First-principles data

GGA-PBE gives the EuAl4 (100) surface (#139) (4.3 Å thick film) a surface formation energy of 0.96 J m-2.
GGA-PBEsol gives the ordered Hf0.5Zr0.5Se2 (11-20) surface (#166) (9.9 Å thick film) a density of electronic states g(E) within roughly 0.2 eV on either side of the Fermi level of 0.166 states/eV per atom.
GGA-PBEsol predicts that the (110) surface of GaPO4 (C2221) (5.0 Å film) has a computed smallest direct gap of 4.479 eV. Measurements on bulk GaPO4 (P3121) find a band gap of 7.1 eV.
r²SCAN gives the PdNiGeSi (110) surface (#25) (4.7 Å thick film) an E_vac − E_F of 4.72 eV.
LAK gives SiSe2 (#43) a hole eff. mass (directional harmonic avg.) of 2.071 m_e.
GGA-PBEsol predicts that Y2O3 (#114) has a volume of 17.5 Å^3/atom. Measurements on Y2O3 (Ia-3) find a volume of 14.87 Å³/atom (diffraction).
r²SCAN predicts that Pd3PtAs8 (#148) has an enthalpy of formation of -0.42 eV per atom.
HSEsol predicts that Sn substituting for As (site 3 of 6) in InGa5As6 (Pm) (8.33% Sn) has a computed energy gap between occupied and unoccupied states of 0.000 eV.